DFT results

yttrium silver sulfide YAgS<sub>2</sub> in No. 160 by r2SCAN meta-GGA -> volume 23.7 Å³/atom
BaPtIn<sub>3</sub> intermetallic in No. 107 by anisotropic Eliashberg theory in r2SCAN -> superconducting temperature by anisotropic Eliashberg theory in r2SCAN 0.4 K
L12 LuAl3 in Pm-3m by PBEsol, quasi-harmonic to first order -> mean linear thermal expansion at 300 K by PBEsol 13.7 10⁻⁶/K, mean linear thermal expansion from 300 to 1000 K by PBEsol 14.7 10⁻⁶/K, mean Grüneisen parameter at 300 K by PBEsol 1.63
lutetium indium selenide LuInSe<sub>2</sub> in No. 166 by r2SCAN+rVV10 -> largest Brillouin figure n⁷p²/ρv 4841.6 10⁻⁹ m² s/kg, change of the mean refractive index with pressure 40.82 10⁻³ per GPa, largest stress-optic coefficient 39.7 per TPa, largest acousto-optic figure of merit for longitudinal sound 121.14 10⁻¹⁵ s³/kg
trigonal Rb<sub>2</sub>GeF<sub>6</sub>, gap: own, wavelength: 589, thickness: 500 by r2SCAN meta-GGA -> calculated height of the onset of absorption above the band gap 0.34 eV, calculated Kane energy of the transition across the least direct gap 0.00 eV, spread of the onset of absorption between polarisations 0.23 eV, absorption coefficient at 589 nm 0.00 per μm, limiting solar efficiency of a film 500 nm thick 0.0 %, refractive index at 589 nm 1.48; vs experiment: Rb2GeF6 (phase not stated): refractive index = 1.3898 (at 589 nm, least principal value)
sodium magnesium arsenide NaMgAs in No. 129, temperature: 300, mass of: Na, mass: 39.1 by Boltzmann equation in r2SCAN, with Na's mass set to 39.1 -> mean lattice thermal conductivity at 300 K by the Boltzmann equation in r2SCAN, with one element's mass changed 1.94 W/(m K), lattice thermal conductivity in its best direction at 300 K by the Boltzmann equation in r2SCAN, with one element's mass changed 2.34 W/(m K), lattice thermal conductivity in its worst direction at 300 K by the Boltzmann equation in r2SCAN, with one element's mass changed 1.14 W/(m K), ratio of the best direction's lattice thermal conductivity to the worst's at 300 K by the Boltzmann equation in r2SCAN, with one element's mass changed 2.05, mean lattice thermal conductivity with one isotope of each element at 300 K by the Boltzmann equation in r2SCAN, with one element's mass changed 2.00 W/(m K), mean width of the phonons, as a share of their frequency, at 300 K by the Boltzmann equation in r2SCAN, with one element's mass changed 5.4 %
chromium rhodium nitride Cr<sub>3</sub>RhN in No. 221 by r2SCAN meta-GGA -> density 7.48 g/cm³, energy above competing phases 69 meV/atom, cohesive energy 4.47 eV/atom, states at Fermi level 0.74 per eV per atom
barium bismuth iodide Ba<sub>2</sub>BiI in No. 166 by r2SCAN+rVV10 -> formation energy -1.58 eV/atom
potassium sodium telluride KNaTe in No. 194 by r2SCAN+rVV10 -> net magnetic moment 0.00 μB/atom
HgSnTe4Tl2 in No. 121 by r2SCAN+rVV10 -> calculated band gap 0.22 eV
BaZnAl<sub>3</sub> intermetallic in No. 107 by r2SCAN meta-GGA -> net magnetic moment 0.00 μB/atom
barium bismuth scandium oxide Ba<sub>2</sub>BiScO<sub>6</sub> in No. 225 by r2SCAN meta-GGA -> net magnetic moment 0.00 μB/atom
Sc2Pt3Si2 in Pbam by DFT (PBEsol) -> density 11.01 g/cm³, states at Fermi level 0.17 per eV per atom
barium aluminum niobium oxide Ba<sub>2</sub>AlNbO<sub>6</sub> in No. 225 by r2SCAN meta-GGA -> formation energy -3.24 eV/atom
thorium antimonide ThSb in No. 225 by PBEsol, at 300 K with vibrations -> volume at 300 K with vibrations by PBEsol 31.37 Å³ per atom; vs experiment: volume = 31.52 Å³/atom (diffraction)
cesium potassium lutetium chloride Cs<sub>2</sub>KLuCl<sub>6</sub> in No. 225 by r2SCAN+rVV10, harmonic -> lowest phonon among the waves that double the cell (negative if imaginary) by r2SCAN -35 cm⁻¹, highest phonon at Γ without the LO shift by r2SCAN 302 cm⁻¹, highest phonon by r2SCAN with dispersion forces 311 cm⁻¹, frequency of the most imaginary phonon by r2SCAN with dispersion forces (negative, or 0 if there is none) -37 cm⁻¹, frequency of the lowest optical phonon at the zone's centre by r2SCAN with dispersion forces (negative if imaginary) -37 cm⁻¹, frequency of the octahedra's tilt by r2SCAN with dispersion forces (negative if imaginary) -36.9 cm⁻¹
Mg<sub>2</sub>Zn<sub>3</sub>SeS<sub>4</sub> in No. 119 by r2SCAN meta-GGA -> volume 21.4 Å³/atom
BiScO3 in R3c by r2SCAN meta-GGA -> net magnetic moment 0.00 μB/atom
cesium indium aluminum fluoride Cs<sub>2</sub>InAlF<sub>6</sub> in No. 225 by r2SCAN meta-GGA -> static dielectric constant 13.4
lanthanum copper cadmium phosphide LaCuCdP<sub>2</sub> in No. 156 by BEEF-vdW -> net magnetic moment 0.00 μB/atom
sodium beryllium phosphide Na<sub>4</sub>BeP<sub>2</sub> in No. 166 by r2SCAN+rVV10 -> net magnetic moment 0.00 μB/atom
barium bismuth bromide Ba<sub>2</sub>BiBr in No. 166 by r2SCAN, of the electrons alone, at long wavelengths -> birefringence 0.285, refractive index 2.582
A15 Cr<sub>3</sub>Ge by isotropic Eliashberg theory in PBEsol -> superconducting temperature by isotropic Eliashberg theory 0.6 K; vs experiment: superconducting temperature = 1.2 K (A15, highest reported, composition may deviate from 3:1)
La<sub>3</sub>In intermetallic in No. 194 by DFT-LDA -> volume 29.7 Å³/atom; vs experiment: La3In (Pm-3m): volume = 32.88 Å³/atom (diffraction)